Simulation summary

compound; symmetry; system; theory; remark; result; measured
Ruddlesden-Popper Ba₂PbO₄; -; +1.8% [001]/[110] shear strain; WC; -; calculated band gap 1.23 eV; unstrained Ba2PbO4 (I4/mmm): band gap = 1.45 eV (powder, diffuse reflectance)
SrZnF₄; Cmc2₁; -; AM05; doubtful; hole effective mass (harmonic mean over directions) 2.442 m0; -
ordered Ga₀.₅In₀.₅Sb; P3m1; -; PET-OMAD-S (machine-learned potential); without LO-TO splitting; highest phonon wavenumber at q = 0 (without LO–TO splitting) 197 cm^-1; -
CdHgZnS₃; P3m1; +2% equibiaxial strain in (0001); GGA-PBE; -; "strain energy 5.322 meV per atom; average of the two in-plane principal stresses (tension taken as positive) 1.860 GPa"; -
Pb2SeCTe5; P3m1; -; rVV10; -; "calculated density 6.977 g cm⁻³; nearest-neighbor distance averaged over all atoms 2.936 Å; a 4.230 Å; unit-cell edge length c 17.56 Å; mean first-shell distance at the Pb site 3.227 Å"; -
HfTiSe4; Cmmm; -; DFT-LDA; -; N(E) within ~0.2 eV of EF 0.151 states/eV per atom; -
Y2In3GaN6; Cm; -; r²SCAN; -; average distance from the Ga site to its 6 nearest neighbors 2.485 Å; -
GeSi3O8; C2; -0.5% uniaxial strain along [010]; optB88-vdW; -; volume 13.9 A^3/atom; -
Rh2As; Fm-3m; -; r²SCAN; -; volume 15.4 A^3/atom; -
Mn₃GaN; Pm3̄m; ferromagnetic; GGA-PBEsol; -; volume 10.3 A^3/atom; Mn3GaN (Pm-3m): volume = 11.85 Å³/atom (diffraction)
berlinite-type GaPO₄; -; -; GGA-PBEsol; -; "a 4.924 Å; unit-cell edge length c 11.11 Å; calculated density 3.518 g cm⁻³; nearest-neighbor distance averaged over all atoms 1.588 Å"; a = 4.92 Å (powder, X-ray diffraction), density = 3.54 g/cm³ (trigonal (quartz form), X-ray density)
ordered WS₁.₂Se₀.₈; Cm; -1.6% equibiaxial strain in (001); mBJ; -; calculated minimum direct band gap 1.585 eV; -
FeCoB₂; Pmn2₁; -; GGA-PBEsol; -; "N(E) within ~0.2 eV of EF 0.622 states/eV per atom; spin polarisation near the Fermi level -67.79 %; highest spin moment of any atom 1.135 Bohr magnetons"; -
Sn₃PtS₈; R3̄m; -; r²SCAN; -; hole effective mass (harmonic mean over directions) 1.009 m0; -
Sn2S3Se; -; sheet, +1% biaxial strain in its plane; DFT-LDA; doubtful; electron affinity 5.50 eV; -
Na3ScCl6; P21/c; -1.6% biaxial strain in the (001) plane; PET-OMAD-S (machine-learned potential); -; "strain energy 1.818 meV per atom; average of the two in-plane principal stresses (tension taken as positive) -0.786 GPa"; -